DFT results

| Formula | Symmetry | Case | Theory | Remark | Result | observed |
|---|---|---|---|---|---|---|
| InCuAg | I4mm, #107 | -4.5% biaxial strain in the (100) plane, other dimensions held | WC | - | calculated energy band gap 0.00 eV | - |
| Al4Ru5Ti | P4/mmm, #123 | - | PET-MAD-S 1.6 (machine-learned potential) | - | K0 198 GPa | - |
| WNbSe4 | P2/m, #10 | - | r2SCAN+rVV10 | - | D(E) averaged from about 0.2 eV below to about 0.2 eV above EF 0.473 states/eV per atom; modulus of rigidity (Hill average) 29.21 GPa; Young's modulus (Voigt–Reuss–Hill average) 71.79 GPa; Hill-averaged Poisson ratio 0.229 | - |
| La2TaNbO8 | Cm | - | LDA | - | electron effective mass m* 1.09 m0 | - |
| GaTiB | P-6m2, #187 | - | optB88-vdW | without LO-TO splitting | top zone-centre optical mode 618 cm⁻¹ | - |
| Ge4TeSeS4 | P1, #1 | - | PET-MAD-S 1.6 (machine-learned potential) | doubtful: it relaxed to a cell whose proportions differ from the given one's by over 8% | V/N 34.3 Å³ per atom | - |
| ε-indium sulfide | - | +1% biaxial strain in the (10-10) plane, other dimensions held | PET-MAD-S 1.6+D3(BJ) (machine-learned potential) | without LO-TO splitting | top zone-centre optical mode 341 cm⁻¹ | unstrained In2S3 (tetragonal defect spinel, I41/amd): highest zone-centre phonon 367 cm⁻¹ (Raman scattering) |
| AgCu3InMg | R3m, #160 | - | r²SCAN | - | D(E) averaged from about 0.2 eV below to about 0.2 eV above EF 0.411 states/eV per atom | - |
| InAl3P3Sb | Pmm2 | - | SG4 | - | calculated energy band gap 0.71 eV | - |
| LiBiTi2O6 | P4mm | - | r²SCAN | doubtful: two programs disagree under PBEsol | static relative permittivity 35.2 | - |
| hcp silver | - | +1% biaxial strain in the (11-20) plane | LDA | without LO-TO splitting | top zone-centre optical mode 192 cm⁻¹ | - |
| SnHg2GeAs4 | I-42m, #121 | - | HSE06 | - | formation enthalpy -0.02 eV per atom | - |
| ZnCdSSe | P3m1, #156 | - | PBEsol | - | formation enthalpy -0.66 eV per atom | - |
| SrFe2O6 | P-31m | - | HSE06 | not the ground state | formation enthalpy -1.41 eV per atom | - |
| Na4KCl5 | R-3m, #166 | - | r²SCAN | without LO-TO splitting | top zone-centre optical mode 245 cm⁻¹ | - |
| InCuSn2 | P4/mmm, #123 | - | PBEsol | - | V/N 22.2 Å³ per atom | - |
| AuAgCl6 | R-3 | -1% biaxial strain in the (0001) plane | r²SCAN | - | lowest zone-center optical phonon frequency (negative if imaginary) 72.71 cm⁻¹ | - |
| 2H-tungsten diselenide | P6_3/mmc, #194 | +0.5% uniaxial strain along [11-20] | HSE06+D3(BJ) | - | calculated direct band gap 1.911 eV | unstrained WSe2 (2H, P63/mmc): smallest direct gap 1.71 eV (77 K, A exciton transition energy, exciton binding not added) |
| ZnMg2O3 | Immm, #71 | - | r²SCAN | - | lowest zone-center optical phonon frequency (negative if imaginary) 162.3 cm⁻¹; mean clamped-ion dielectric constant 3.509; long-wavelength index of refraction (isotropic average) 1.873 | - |
| GaTiSi | Cmcm, #63 | - | r²SCAN | - | unit-cell parameter a 3.646 Å; b 13.59 Å; lattice constant c 3.619 Å; crystallographic density Dx 5.396 g/cm3; mean NN distance 2.546 Å; minimum first-shell distance around Si 2.466 Å | - |
| Co2CaSiP | I4mm, #107 | - | HISS | - | lowest zone-center optical phonon frequency (negative if imaginary) 228.5 cm⁻¹ | - |
| ZnHg2Mg2S5 | Cm, #8 | - | AM05+U | - | calculated energy band gap 1.25 eV | - |
| zinc-blende ZnSe | F-43m | +1.5% uniaxial strain along [001] | r²SCAN | without LO-TO splitting | top zone-centre optical mode 204 cm⁻¹ | unstrained ZnSe (zinc blende, F-43m): highest zone-centre phonon 205 cm⁻¹ (powder, 300 K, Raman scattering) |
| Al2YSc2N5 | R3m, #160 | - | r2SCAN+D3(BJ) | - | static relative permittivity 40.4 | - |
| Cu2VTiGe4 | P4mm, #99 | - | PBEsol | - | crystallographic density Dx 7.591 g/cm3; mean NN distance 2.522 Å; unit-cell parameter a 3.616 Å; lattice constant c 8.641 Å; avg. NN distance at the Ti site (12 neighbors) 2.777 Å | - |
| WZrC2 | R-3m | - | PBEsol | - | in-plane ρ0 × λ (⊥ c) 11.28 10⁻¹⁶ Ω m²; ρ0λ along c 13.84 10⁻¹⁶ Ω m² | - |
| CdHgBeTe3 | Imm2, #44 | - | rSCAN | - | calculated direct band gap 0.966 eV | - |
| PdAgNb4 | Cmmm, #65 | - | RPA@r2SCAN | - | energy relative to the composition-weighted average of Nb2Pd and Nb2Ag in their Fmmm forms -12.90 meV atom⁻¹ | - |
| mercury telluride (HgTe) | F-43m, #216 | -1.5% biaxial strain in the (001) plane | BEEF-vdW | - | energy relative to the unstrained structure 1.546 meV atom⁻¹; average in-plane normal stress (+ tensile, − compressive) -0.448 GPa | - |
| HfGe3Zr4N2 | Fmmm, #69 | - | rev-vdW-DF2 | doubtful: it includes the strain energy of another functional's geometry | formation enthalpy -0.45 eV per atom | - |
| BiYO4 | P2/c, #13 | - | PBEsol | - | electron effective mass m* 0.34 m0 | - |
| Au2YGe2 | I4/mmm, #139 | at 6 GPa | HSE06 | - | V/N 18.7 Å³ per atom | - |